DFT results

MoRuTaV [P4mm]; HSEsol; cell volume per atom: 14.6 Å³ per atom
Al5NP3Sb [R3m]; r2SCAN+SOC; cell volume per atom: 19.9 Å³ per atom
P2ScTi2Zr [I4mm]; optB88-vdW; cell volume per atom: 16.6 Å³ per atom
Al5BN6 [P31m], +1% uniaxial strain along [0001]; r2SCAN; cell volume per atom: 9.6 Å³ per atom
chalcopyrite BCuSe2 [I-42d], -3% biaxial strain in the (100) plane; r2SCAN; cell volume per atom: 16.4 Å³ per atom
3C-CSi [F-43m], +0.5% biaxial strain in the (111) plane; WC; cell volume per atom: 10.4 Å³ per atom; vs experiment: unstrained CSi (F-43m): volume = 10.35 Å³/atom (diffraction)
Sc3Pd2Ni [P4/mmm]; PBEsol; cell volume per atom: 16.7 Å³ per atom
MgGa2Se4 [P-42m]; PET-OMat-S (machine-learned potential); cell volume per atom: 26.2 Å³ per atom
AsBi3S2Se4 [Cm]; BEEF-vdW; cell volume per atom: 29.8 Å³ per atom
Br2CsIn [R-3m], +2.25% biaxial strain in the (0001) plane; rev-vdW-DF2; cell volume per atom: 42.6 Å³ per atom
Cs3Au3P2 [R-3m], +2.25% uniaxial strain along [11-20]; SCAN+rVV10; cell volume per atom: 32.0 Å³ per atom
CdHg3O4 [Pm]; rVV10; cell volume per atom: 16.2 Å³ per atom